DFT results

PBE+U gives Cs₄CaCo₃F₁₂ (P1) a volume of 17.9 Å³ per atom.
rev-vdW-DF2 predicts that HfPtSe₄ (P-3m1) ((0001)-plane biaxial strain: -2.25%) has a volume of 22.6 Å³ per atom.
PET-OMat-S (machine-learned potential) predicts that WC-type niobium nitride (P-6m2) (at 12 GPa) has a volume of 10.7 Å³ per atom. In experiments on NbN (P-6m2) at ambient pressure, the volume is 10.44 Å³/atom (diffraction).
GGA-PBE gives IrRhCu₆ (P-6m2) (at 12 GPa) a volume of 11.9 Å³ per atom.